Computed values

tetragonal LuSc₃N₄ [#123]
functional: r2SCAN
formation energy per atom: -2.17 eV per atom

triclinic ordered Al₀.₇₅Ga₀.₂₅O [#1], +2.4% uniaxial strain along [001], other dimensions held
functional: HSE06
calculated min. direct gap: 3.492 eV

cubic Mg₄GaNbO₈ [#216]
functional: PBEsol
formation energy per atom: -2.67 eV per atom

FePdP [P4/nmm]
functional: HSE06
remark: doubtful
wavenumber of the lowest-lying optical phonon at the Brillouin zone centre (negative if imaginary): 64.92 1/cm

BaWS4 [I41/amd]
functional: vdW-DF3-opt1
wavenumber of the lowest-lying optical phonon at the Brillouin zone centre (negative if imaginary): -47.03 1/cm

orthorhombic TaAu [#51]
functional: PET-OMat-S (machine-learned potential)
GH: 66.76 GPa
E_VRH: 179.0 GPa
Poisson's ratio from the Hill-averaged bulk and shear moduli: 0.340
polycrystalline longitudinal elastic wave velocity vl: 3.935 km/s
transverse elastic wave velocity in the polycrystal: 1.936 km/s
elastic-constant Debye temperature TD: 248.7 K

Tl3VSe4 [I-43m]
functional: r2SCAN
theoretical density: 6.794 g/cm^3
average nearest-neighbor distance: 2.624 angstrom
lattice parameter a: 7.825 angstrom
mean nearest-neighbour distance of Se: 2.282 angstrom

orthorhombic gallium(II) oxide [#44], +1% uniaxial strain along [010]
functional: PBEsol
remark: without LO-TO splitting
highest optical phonon frequency at Γ: 621 1/cm

rhombohedral ordered Hg₀.₇₅Zn₀.₂₅S₀.₇₅Te₀.₂₅ [#160]
functional: r2SCAN
remark: doubtful: the gap is so narrow that the bands may be inverted
effective mass of electrons: 0.03 m₀

monoclinic TlAlPAs [#8], on the lattice of InAlPAs
functional: HSE06
average nearest-neighbor distance: 2.429 angstrom
⟨dNN⟩ (Tl site, 4-fold coordination): 2.608 angstrom

KGeO6I [P312]
functional: HSE06
effective mass of electrons: 0.58 m₀

InPO4 [I41/amd]
functional: vdW-DF
average volume per atom: 11.9 A^3/atom
expt.: InPO4 (Cmcm): volume 11.75 Å³/atom (diffraction)

tetragonal potassium gallium disulfide [#140]
functional: PBEsol
average volume per atom: 22.5 A^3/atom

hexagonal PdIn [#194]
functional: TM
density of states within about 0.2 eV of the Fermi energy: 0.374 states/eV per atom

tetragonal CuInGeO₄ [#82]
functional: MS-PBEl
remark: doubtful: it includes the strain energy of another functional's geometry
formation energy per atom: -1.14 eV per atom

rock-salt ScSe [Fm-3m]
functional: r2SCAN
lattice parameter a: 5.460 angstrom
theoretical density: 5.057 g/cm^3
average nearest-neighbor distance: 2.730 angstrom
shortest Se–X distance (X in the first shell): 2.730 angstrom
longest Se bond length in the first coordination shell: 2.730 angstrom
expt.: a = 5.437 Å (diffraction)

triclinic ordered MgAgGaSe₀.₅S₂.₅ [#1]
functional: r²SCAN+D3(BJ)
ΔE_mix vs. Cm MgAgGaSe₃ and Cm MgAgGaS₃: -4.562 meV/atom

Mg2SiO4 [Cmc21]
functional: r²SCAN+D3(BJ)
calculated band gap: 5.75 eV
expt.: Mg2SiO4 (Pnma): optical gap 8.4 eV (optical absorption and reflectivity)

BaSr2CaTe4 [P2/m]
functional: HSE06
calculated band gap: 2.37 eV

monoclinic CrCuSe₄ [#10], on the lattice of CrAuSe4
functional: LDA
density of states within about 0.4 eV of the Fermi energy: 0.415 states/eV per atom
largest on-site spin moment: 2.721 Bohr magnetons

cubic CrAg₃Te₄ [#215]
functional: PBEsol
remark: without LO-TO splitting
highest optical phonon frequency at Γ: 240 1/cm

Be2AuGaSe4 [I-42m]
functional: M06-2X
calculated band gap: 4.91 eV

rhombohedral BAl₄AsSb₄ [#160]
functional: PBEsol
average volume per atom: 26.1 A^3/atom

orthorhombic ordered Ba₀.₅Sr₀.₅Al₂ [#44]
functional: PET-OMat-S (machine-learned potential)
wavenumber of the lowest-lying optical phonon at the Brillouin zone centre (negative if imaginary): 79.63 1/cm

CsNa2As [Fm-3m]
functional: HSE06
calculated band gap: 1.18 eV

tetragonal titanium orthosilicate [#82]
functional: rMS-RPBEl
remark: doubtful
effective mass of electrons: 3.79 m₀

Mn2RuC6N6 [P-31m]
functional: N12
remark: not the ground state
average volume per atom: 13.7 A^3/atom

orthorhombic nickel monosilicide [#59]
functional: BEEF-vdW
density of states within about 0.2 eV of the Fermi energy: 0.295 states/eV per atom
average Fermi velocity: 5.767 10⁵ m/s

cubic MnRhPtIn [#216]
functional: r²SCAN-L
formation energy per atom: -0.46 eV per atom

orthorhombic Ni₂CuAl₃ [#65]
functional: HISS
elastic-constant Debye temperature TD: 540.7 K

tetragonal K₂TeI₄ [#139]
functional: r2SCAN
static dielectric constant: 8.0

Ga2Al3P3Sb2 [R3m], on the lattice of Ga2Al3P3As2
functional: HSE06
calculated band gap: 0.41 eV